First-principles data

At the PBEsol level, a (10-10) slab of trinickel carbide (Ni3C) (#167) (3.9 Å thick) shows a vacuum work function of 5.0 eV. According to r2SCAN, the (111) surface of Ti3Ag (Pm-3m) (11.7 Å film) has a vacuum work function of 4.2 eV. At the PBE level, a (100) film of BaSi (about 8 Å thick, with Ca for the outermost Ba) shows a vacuum work function of 3.5 eV. According to PBE, the NbAl(11-20) surface (#187) (10.3 Å thick) has a vacuum work function of 3.8 eV. When IrTe2 (P-3m1) is measured, the work function is 5.3 eV (single crystal, (001) face, 298 K, photoemission secondary-electron edge). At the PBE level, a (010) slab of iridium ditelluride (IrTe2) (#12) (4.0 Å thick) shows a vacuum work function of 4.4 eV. At the PBE level, the CoPt2Al2(010) surface (#44) (7.4 Å thick) shows a vacuum work function of 4.7 eV. According to LDA, a neutral Nb-on-Hf antisite in a sheet of HfNbS4 (under +1% of biaxial strain in its plane, 36-atom cell) has a vacuum work function of 5.7 eV. Experimentally, Sn (β, I41/amd) has a work function of 4.39 eV (photoelectric threshold). At the PBEsol level, the face-centered cubic elemental tin(110) surface (8.4 Å thick) shows a vacuum work function of 4.1 eV.